| Crystal | Symmetry | Case | Theory | Remark | Result | experiment |
|---|---|---|---|---|---|---|
| In3GaSb4 | P-4m2 | Mg substituting for Ga, 1 in 4 | HSE | - | calculated maximum gap around the Fermi energy 0.386 eV; calculated gap between the highest occupied and lowest unoccupied levels 0.000 eV | - |
| TiBaN2 | No. 129 | titanium-site vanadium, 1/8 substitution | HISS | doubtful | calculated maximum gap around the Fermi energy 2.389 eV | - |
| MgLi2GeTe4 | No. 82 | tellurium-site bromine (Br_{Te}), 1/16 substitution | r²SCAN+D3(BJ)-ATM | - | calculated maximum gap around the Fermi energy 0.599 eV; calculated gap between the highest occupied and lowest unoccupied levels 0.599 eV | - |
| BiAlCa2O6 | No. 14 | - | r²SCAN0 | doubtful | calculated maximum gap around the Fermi energy 4.264 eV | - |
| SrH2O2 | No. 62 | strontium-site calcium (Ca_{Sr}), 1/8 substitution | r²SCAN | - | calculated maximum gap around the Fermi energy 4.757 eV; calculated gap between the highest occupied and lowest unoccupied levels 4.757 eV | - |
| Al4GaInSb6 | No. 6 | indium-site lead (Pb_{In}), 1/4 substitution | HSE | - | calculated maximum gap around the Fermi energy 0.769 eV; calculated gap between the highest occupied and lowest unoccupied levels 0.000 eV | - |
| Ga3In3PAs5 | No. 8 | - | HSE | - | calculated maximum gap around the Fermi energy 0.819 eV; calculated gap between the highest occupied and lowest unoccupied levels 0.819 eV | - |
| chalcopyrite copper gallium telluride | - | copper-site bismuth (Bi_{Cu}), 1/8 substitution | HSE | - | calculated maximum gap around the Fermi energy 0.878 eV; calculated gap between the highest occupied and lowest unoccupied levels 0.000 eV | undoped CuGaTe2 (I-42d): band gap = 1.2 eV |